First-principles data

According to SevenNet-0 (machine-learned potential), Pd3Si4 in C2/m has a shear modulus (Hill average) of 24.01 GPa, a Young's modulus (Hill average) of 68.02 GPa, a Poisson's ratio (Hill average) of 0.416, a longitudinal speed of sound in a polycrystal of 5.152 km/s, a transverse speed of sound in a polycrystal of 1.948 km/s and an elastic Debye temperature of 260.2 K.
According to DFT-PBEsol, CdAlAsTe in R3m (on the lattice of CdAlSbTe) has a shear modulus (Hill average) of 21.46 GPa, a Young's modulus (Hill average) of 51.69 GPa, an elastic constant C11 of 56.04 GPa, an elastic constant C12 of 12.95 GPa, an elastic constant C13 of 12.99 GPa and an elastic constant C33 of 74.42 GPa.
According to DFT-PBEsol, VPO5 in C2/c has a shear modulus (Hill average) of 57.86 GPa, a Young's modulus (Hill average) of 139.5 GPa, an energy relative to the P4/nmm structure of 41.99 meV/atom, a Poisson's ratio (Hill average) of 0.206 and a longitudinal speed of sound in a polycrystal of 6.800 km/s.
According to DFT-PBEsol, NbSi2 in P6/mmm has a shear modulus (Hill average) of 48.96 GPa, a Young's modulus (Hill average) of 133.8 GPa, an energy relative to the P6422 structure of 486.5 meV/atom and a Poisson's ratio (Hill average) of 0.366. In the lab, NbSi2 (P6222) shows a shear modulus of 153.2 GPa (single crystal, resonant ultrasound spectroscopy) and a Young's modulus of 362.8 GPa. In the lab, NbSi2 (P6422) shows a Poisson's ratio of 0.18 (single crystal, isotropic average of resonant ultrasound elastic constants).
At the PET-OMat-S+D3(BJ) (machine-learned potential) level, GaAlSe3 in Cmc2_1 shows a shear modulus (Hill average) of 21.21 GPa, a Young's modulus (Hill average) of 53.54 GPa and a Poisson's ratio (Hill average) of 0.262.
At the DFT-r2SCAN level, Na4WO5 in I4 shows a shear modulus (Hill average) of 32.86 GPa, a Young's modulus (Hill average) of 80.93 GPa, an elastic constant C11 of 93.03 GPa, an elastic constant C12 of 32.53 GPa and an elastic constant C13 of 40.00 GPa.
According to PET-MAD-S 1.6+D3(BJ) (machine-learned potential), ordered Mg0.25Zn0.75Se0.25Te0.75 in R3m (on the lattice of MgCd3SeTe3) has a shear modulus (Hill average) of 19.20 GPa, a Young's modulus (Hill average) of 45.03 GPa, an elastic constant C11 of 53.05 GPa, an elastic constant C12 of 10.48 GPa, an elastic constant C13 of 6.21 GPa and an elastic constant C33 of 54.46 GPa.
According to EAM (force field), Ta4Co7Ag in R-3m has a shear modulus (Hill average) of 58.74 GPa, a Young's modulus (Hill average) of 159.2 GPa, an elastic constant C11 of 269.7 GPa, an elastic constant C12 of 149.8 GPa, an elastic constant C13 of 133.6 GPa and an elastic constant C33 of 274.3 GPa.
At the PET-MAD-S 1.6 (machine-learned potential) level, RbGeCl3 in Cmcm shows a shear modulus (Hill average) of 12.05 GPa, a Young's modulus (Hill average) of 31.22 GPa, an energy relative to the R-3 structure of 27.00 meV/atom, a Poisson's ratio (Hill average) of 0.295, a longitudinal speed of sound in a polycrystal of 3.621 km/s and a transverse speed of sound in a polycrystal of 1.952 km/s.
According to DFT-r2SCAN, YGaCO in R-3m (on the lattice of YAlCO) has a shear modulus (Hill average) of 105.4 GPa, a Young's modulus (Hill average) of 263.2 GPa, an elastic constant C11 of 335.6 GPa, an elastic constant C12 of 87.79 GPa and an elastic constant C13 of 112.3 GPa.
At the DFT-PBEsol level, LiAgSnN2 in P-4m2 shows a shear modulus (Hill average) of 40.91 GPa, a Young's modulus (Hill average) of 107.4 GPa, an elastic constant C11 of 187.4 GPa, an elastic constant C12 of 82.68 GPa, an elastic constant C13 of 56.12 GPa and an elastic constant C33 of 122.6 GPa.
At the PET-OMat-S (machine-learned potential) level, Zr3Pt2NiSi3 in P3m1 shows a shear modulus (Hill average) of 71.73 GPa, a Young's modulus (Hill average) of 186.5 GPa, an elastic constant C11 of 252.5 GPa, an elastic constant C12 of 110.2 GPa, an elastic constant C13 of 105.9 GPa and an elastic constant C33 of 251.3 GPa.
According to MACE-MPA-0 (machine-learned potential), MnCo5Ga4 in P4/mmm has a shear modulus (Hill average) of 86.53 GPa, a Young's modulus (Hill average) of 222.4 GPa, an elastic constant C11 of 237.9 GPa, an elastic constant C12 of 133.0 GPa, an elastic constant C13 of 137.6 GPa and an elastic constant C33 of 261.4 GPa.
At the PET-OMAD-S (machine-learned potential) level, HfMoNb in P3m1 shows a shear modulus (Hill average) of 46.05 GPa, a Young's modulus (Hill average) of 125.5 GPa, an energy relative to the P4/nmm structure of 43.26 meV/atom, a Poisson's ratio (Hill average) of 0.362, a longitudinal speed of sound in a polycrystal of 4.310 km/s and a transverse speed of sound in a polycrystal of 2.004 km/s.
At the MACE-MPA-0 (machine-learned potential) level, ZrSi3C4 in Amm2 shows a shear modulus (Hill average) of 54.89 GPa, a Young's modulus (Hill average) of 150.1 GPa, a Poisson's ratio (Hill average) of 0.368, a longitudinal speed of sound in a polycrystal of 8.209 km/s, a transverse speed of sound in a polycrystal of 3.755 km/s and an elastic Debye temperature of 551.6 K.
At the PET-OMat-S (machine-learned potential) level, BeAg2SiTe3S in P1 shows a shear modulus (Hill average) of 18.52 GPa, a Young's modulus (Hill average) of 49.22 GPa, a Poisson's ratio (Hill average) of 0.328, a longitudinal speed of sound in a polycrystal of 3.692 km/s, a transverse speed of sound in a polycrystal of 1.866 km/s and an elastic Debye temperature of 210.1 K.